Computed values

formula	space group	lab value	functional	result
BeSnF<sub>6</sub>	Fm-3m	-	r2SCAN+rVV10	magnetic moment 0.00 μB/atom
rutile niobium dioxide	-	NbO2 (I41/a): volume = 11.72 Å³/atom (diffraction)	DFT (PBE)	volume 12.0 Å³/atom
Na<sub>2</sub>AgNbO<sub>2</sub>	P-6m2	-	DFT (r2SCAN)	volume 13.9 Å³/atom
LiGeP	P6<sub>3</sub>mc	-	DFT (r2SCAN)	electronic permittivity 10.37
Ba3Ir2O9	R-3m	-	r2SCAN+rVV10	energy above competing phases -28 meV/atom
LiLa<sub>2</sub>RuO<sub>6</sub>	P2<sub>1</sub>/c	-	hybrid DFT (HSE06)	computed least direct gap 2.55 eV
Pb4MnTe5	R-3m	-	DFT (r2SCAN)	largest atomic moment 4.55 μB; magnetisation 0.00 T; lead of parallel spins over the best other order -6 meV per magnetic atom
rhenium tetrafluoride	Fdd2	-	r2SCAN+rVV10	formation energy -2.22 eV/atom